compound & space group & case & theory & result & lab value \\
\hline
Cr2Li3O5 & P1 & - & r2SCAN+U & energy relative to competing phases 27 meV atom⁻¹ & - \\
Ta3SrAg3O10 & Fmm2 & - & DFT (PBE) & magnetic moment 0.00 μB/atom & - \\
PtZrSi & Pnma & compare: mixture & RPBE & volume V from the Hammer–Hansen–Nørskov functional (RPBE) 16.82 Å³/atom; energy of formation E_f at the RPBE level -1.145 eV per atom & volume 16.17 Å³/atom (295 K, diffraction) \\
Sc2Gd2Ba3O9 & R3 & - & DFT (PBE) & maximum on-site magnetic moment 6.75 Bohr magnetons; saturation magnetic polarisation J_s 0.00 T & - \\
CrLaO4Cl & C2/m & - & r2SCAN meta-GGA & volume 18.2 Å³/atom & - \\
PbO4H4 & Cc & - & r2SCAN+rVV10 & ΔH_f -1.00 eV per atom & - \\
YZr3N5 & Cm & - & r2SCAN meta-GGA & volume 14.8 Å³/atom & - \\
GaSr2AsO6 & R-3 & - & r2SCAN meta-GGA & volume 11.2 Å³/atom & - \\
MnHPO4·H2O & Ama2 & - & DFT (PBEsol) & maximum on-site magnetic moment 4.04 Bohr magnetons; saturation magnetic polarisation J_s 0.00 T; energy change from FM to the most stable non-FM ordering -32 meV per magnetic atom & - \\
MnSrTeO6 & P312 & - & r2SCAN+U & ΔH_f -2.06 eV per atom & - \\
strontium yttrium tantalate & I4/m & - & DFT (PBE) & magnetic moment 0.00 μB/atom & - \\
Tl4CsF5 & R-3m & - & HSE06 hybrid DFT & volume 23.6 Å³/atom & - \\
CaO6 & I-42d & - & r2SCAN meta-GGA & maximum on-site magnetic moment 0.31 Bohr magnetons; saturation magnetic polarisation J_s 0.00 T; energy change from FM to the most stable non-FM ordering -6 meV per magnetic atom & - \\
FeCaO2Br & Cmcm & - & r2SCAN+rVV10 & volume 15.9 Å³/atom & - \\
rubidium orthoborate & P6_3/m & - & DFT (PBE) & crystal density 3.00 g/cc; energy relative to competing phases 8 meV atom⁻¹; atomization energy per atom 4.40 eV per atom & - \\
Sn3BaS4 & R3m & - & r2SCAN+rVV10 & magnetic moment 0.00 μB/atom & - \\
Co2O2(SO4)·3H2O & Cc & - & HSE06 hybrid DFT & volume 8.5 Å³/atom & - \\
cadmium monoantimonide & P2_1/c & - & r2SCAN meta-GGA & magnetic moment 0.00 μB/atom & - \\
MnTaSi & Pnma & - & r2SCAN meta-GGA & maximum on-site magnetic moment 2.24 Bohr magnetons; saturation magnetic polarisation J_s 0.58 T; abs(P(E_F)) 31 %; energy change from FM to the most stable non-FM ordering 41 meV per magnetic atom & - \\
TcNb4Eu5O20 & C2/c & - & r2SCAN meta-GGA & volume 13.1 Å³/atom & - \\
La2GeI2 & R-3m & - & DD-RSH-CAM with spin-orbit coupling & calculated band gap 0.67 eV & - \\
manganese trifluoride & P312 & double counting: following, kelvin: 600 & PBEsol+DMFT at 600 K, paramagnetic & largest long-lived local moment along one axis in paramagnetic DMFT 4.9 Bohr magnetons; largest equal-time local moment along one axis in DMFT 4.89 Bohr magnetons & - \\
K4HgP2 & R-3m & - & HSE06 hybrid DFT & calculated band gap 1.70 eV & - \\
BaNa4Te3 & R-3m & - & DFT (PBE) & crystal density 3.57 g/cc; energy relative to competing phases 3 meV atom⁻¹; atomization energy per atom 2.84 eV per atom & - \\